DFT results

1. triclinic Al3Cs3OSe4S in #2: r2SCAN V/N 33 Å³ per atom
2. tetragonal SnFeCuLiS4 in #82: r2SCAN V/N 20 Å³ per atom
3. hexagonal silicon carbide (SiC) in #173: r2SCAN V/N 11 Å³ per atom; vs experiment: SiC (R3m): volume = 10.36 Å³/atom (diffraction)
4. hexagonal Al3B8 in #191: r2SCAN V/N 9 Å³ per atom
5. monoclinic Hg3Te2I2 in #5: r2SCAN+rVV10 V/N 37 Å³ per atom; vs experiment: Hg3Te2I2 (C2/c): volume = 34.77 Å³/atom (diffraction)
6. tetragonal Cu2DySi2 in #129: r2SCAN V/N 15 Å³ per atom
7. cubic VScSr2O6 in #225: r2SCAN+rVV10 V/N 12 Å³ per atom
8. trigonal ScAgSe2 in #164: r2SCAN V/N 22 Å³ per atom
9. Bi6Sn4Te5 in P-3m1: r2SCAN+rVV10 V/N 33 Å³ per atom
10. hexagonal molybdenum(VI) oxide (MoO3) in #176: r2SCAN V/N 15 Å³ per atom; vs experiment: MoO3 (Pnma): volume = 12.68 Å³/atom (293 K, diffraction)
11. TlSbTe2 in R-3m: r2SCAN+rVV10 V/N 33 Å³ per atom; vs experiment: volume = 32.93 Å³/atom (diffraction)
12. hexagonal Cd3Mg2Ba3 in #193: r2SCAN V/N 35 Å³ per atom
13. cubic Na2WO6Te in #198: HSE06 V/N 15 Å³ per atom
14. Sr2SbI in R-3m: r2SCAN+rVV10 V/N 39 Å³ per atom
15. tetragonal GaZn2HgCu3SiTe8 in #81: HSE06 V/N 28 Å³ per atom
16. tetragonal Hf4GaGe3Te4 in #111: r2SCAN V/N 24 Å³ per atom
17. trigonal ZrGa2ZnN4 in #156: r2SCAN V/N 12 Å³ per atom
18. orthorhombic Ni2Co3Fe3 in #47: r2SCAN V/N 11 Å³ per atom
19. cubic Lu3GdO6 in #206: r2SCAN V/N 14 Å³ per atom
20. NiBe3 in I4/mmm: PBEsol V/N 8 Å³ per atom
21. tetragonal NbTiC2 in #123: PBEsol V/N 10 Å³ per atom
22. monoclinic calcium metavanadate (CaV2O6) in #12: r2SCAN+U V/N 12 Å³ per atom
23. tetragonal GaIn8Ag3 in #89: PBEsol V/N 22 Å³ per atom
24. cubic copper(I) oxide (Cu2O) in #224: r2SCAN V/N 13 Å³ per atom; vs experiment: volume = 12.96 Å³/atom (diffraction)